Ge2S3Se (P3m1)
functional: MACE-MPA-0+D3(BJ) (machine-learned potential)
remark: doubtful: the cell is unstable against strain in DFT
K0: 40 GPa

ThAu2Al2 (P4/nmm), +1.5% biaxial strain in the (110) plane
functional: r²SCAN
calculated electronic band gap: 0.0 eV

RbK2Mn3F9 (P63/mmc)
functional: r²SCAN
net magnetic moment μ: 0.0 μB per atom

Pt2GeSi (Pmma), +2% biaxial strain in the (001) plane, other dimensions held
functional: r²SCAN
electronic density of states near the Fermi level (within about 0.2 eV): 0.189 states/eV per atom
average in-plane normal stress (+ tensile, − compressive): 6.332 GPa

Ga2B2N3Sb (Pmm2)
functional: rev-vdW-DF2
volume: 15 A^3/atom

Co2NiSi6 (Cmmm)
functional: PBEsol
E_form: -0.6 eV atom⁻¹

Ba2HfZrO6 (P4/mmm), +2.25% uniaxial strain along [001]
functional: PBEsol
calculated electronic band gap: 3.2 eV

Ba3ZrTi2O9 (Pmm2), +2% uniaxial strain along [001]
functional: PET-OMAD-S (machine-learned potential)
strain energy per atom: 2.176 meV/atom
uniaxial stress (tension positive): 2.423 GPa

α-lithium gallium oxide, -1% uniaxial strain along [0001]
functional: PBEsol
volume: 9 A^3/atom
lab value: unstrained LiGaO2 (Pna21): volume 10.75 Å³/atom (diffraction)

wolframite nickel(II) tungstate, -1.5% biaxial strain in the (001) plane
functional: PBE
remark: doubtful
hole effective mass (harmonic mean over directions): 1.615 mₑ

BaCaZr2O6 (P4/mmm)
functional: LDA
calculated smallest direct gap: 3.463 eV

hcp nickel (P63/mmc), +3% biaxial strain in the (0001) plane, other dimensions held
functional: PET-OMat-S (machine-learned potential)
min. optical phonon freq. at Γ (imag. as negative): 126.2 cm⁻¹